Within EAM (force field), intermetallic TiTaW₂Mo₄ (#123) (biaxially strained by +1.5% in the (001) plane) is found to have an atomic volume of 16.5 A^3/atom.

Within DFT-PBE, O3-ScNaO₂ (biaxially strained by +1.5% in the (0001) plane) is found to have an atomic volume of 12.2 A^3/atom. When unstrained ScNaO2 (R-3m) is measured, the volume is 11.77 Å³/atom (diffraction).

Rb2KVF6 (Fm-3m) was studied in PET-OMat-S (machine-learned potential), where its atomic volume equals 18.6 A^3/atom. Experimentally, it has a volume of 17.36 Å³/atom (diffraction).

Within PW91, AuCu3-type In₃Y (#221) is found to have an atomic volume of 25.2 A^3/atom. As measured, it has a volume of 24.33 Å³/atom (diffraction).